First-principles data

DFT-r2SCAN run on Fe2Tl (Cmmm) (remark: not the ground state) finished: electronic density of states near the Fermi level (within about 0.4 eV) = 0.514 states/eV per atom, maximum site-projected spin moment = 2.732 μB
DFT-PBEsol run on As2Se3, sheet, -1.2% uniaxial strain in its plane, at right angles to a shortest lattice vector finished: ionization energy = 5.2 eV
DFT-PBE run on Cs₂AuInCl₆ (Pmn2₁), P = 4 GPa finished: cell parameter a = 4.000 angstrom, b-axis lattice constant = 8.972 angstrom, unit-cell parameter c = 15.10 angstrom, mass density = 4.844 g/cm^3, mean nearest-neighbor separation = 2.636 angstrom
PET-MAD-S 1.6 (machine-learned potential) run on cubic SrTiO3 (Pm-3m), -1% uniaxial strain along [110] (remark: without LO-TO splitting) finished: ω_max(Γ) = 535 cm^-1; vs measured: unstrained SrTiO3 (cubic perovskite, Pm-3m): highest zone-centre phonon = 546 cm⁻¹ (earlier experimental reports)
r2SCAN+SOC run on InGaCdO₄ (R3m) (remark: doubtful) finished: mh* (harmonic average over directions) = 1.618 mₑ
MACE-MPA-0 (machine-learned potential) run on CuInSiO₄ (I2₁2₁2₁) (remark: doubtful: it relaxed to a cell whose proportions differ from the given one's by over 8%) finished: formation enthalpy = -1.8 eV atom⁻¹
DFT-PBE run on rock salt tin antimonide (Fm-3m) finished: average Fermi velocity = 12.75 10⁵ m/s, arithmetic mean of the Voigt and Reuss shear moduli = 25.89 GPa, polycrystalline Young's modulus (Hill) = 66.52 GPa, single-crystal elastic constant C11 = 119.4 GPa, single-crystal elastic constant C12 = 17.57 GPa, single-crystal elastic constant C44 = 15.86 GPa
PET-OMat-S (machine-learned potential) run on AgSe3 (Im-3m) finished: isotropic aggregate VP = 3.744 km s⁻¹, speed of sound (shear waves, polycrystal) = 1.553 km s⁻¹, Debye temperature from elastic constants = 188.2 K